{"compound": "trigonal ordered Ge0.25Si0.75", "space_group": "No. 156", "system": "biaxially strained by -3% in the (0001) plane, cell otherwise fixed", "method": "HSE06@PBE", "calculated E_gap [eV]": 0.8}
{"compound": "tetragonal YGaN2 (yttrium gallium nitride)", "space_group": "No. 115", "system": "biaxially strained by +1.5% in the (110) plane, cell otherwise fixed", "method": "HSE06@PBE", "calculated E_gap [eV]": 1.5}
{"compound": "cubic cesium sodium yttrium chloride", "space_group": "No. 225", "method": "HSE06@PBE", "calculated E_gap [eV]": 6.7}
{"compound": "tetragonal MgSnO2 (magnesium tin oxide)", "space_group": "No. 115", "method": "PBEsol", "calculated E_gap [eV]": 0.0}
{"compound": "rhombohedral aluminum carbide", "system": "under biaxial strain of -0.8% in the (0001) plane", "method": "rSCAN", "calculated E_gap [eV]": 1.7, "observed": "unstrained Al4C3 (R-3m): band gap = 2.3 eV (single crystal, optical absorption)"}
{"compound": "tetragonal GaBAs2", "space_group": "No. 115", "method": "HSE06", "calculated E_gap [eV]": 1.1}
{"compound": "LiPN2", "space_group": "I-42d", "method": "GW (G0W0@PBEsol)", "calculated E_gap [eV]": 5.3}
{"compound": "tetragonal vanadium diantimonide", "space_group": "No. 140", "method": "PBE", "calculated E_gap [eV]": 0.0}
{"compound": "KSnSb", "space_group": "P63mc", "method": "HSE06@PBE", "calculated E_gap [eV]": 0.7, "observed": "optical gap = 0.54 eV (from a Tauc plot for an indirect gap, at an unstated temperature, by diffuse reflectance)"}
{"compound": "trigonal Ti-Cu-Al compound TiCuAl", "space_group": "No. 156", "method": "LDA", "calculated E_gap [eV]": 0.0}
{"compound": "rhombohedral ordered Ga0.75Al0.25Sb", "space_group": "No. 160", "method": "PBEsol", "calculated E_gap [eV]": 0.2}
{"compound": "zinc-blende BP", "space_group": "F-43m", "method": "GW (G0W0@PBE)", "calculated E_gap [eV]": 2.0, "observed": "band gap = 2.1 eV"}
{"compound": "trigonal Ca-Mg-Bi compound CaMg2Bi2", "space_group": "No. 164", "system": "4 GPa", "method": "HSE06@PBE", "calculated E_gap [eV]": 1.1}
{"compound": "rhombohedral SnGeSSe", "space_group": "No. 160", "system": "biaxially strained by +3% in the (0001) plane, cell otherwise fixed", "method": "RPBE", "calculated E_gap [eV]": 0.8}
{"compound": "trigonal InGaNAs", "space_group": "No. 156", "method": "LDA", "calculated E_gap [eV]": 0.0}
{"compound": "fluorite calcium fluoride", "system": "biaxially strained by -3% in the (001) plane, cell otherwise fixed", "method": "HSE06", "calculated E_gap [eV]": 9.8, "observed": "unstrained CaF2 (Fm-3m): band gap = 12.1 eV"}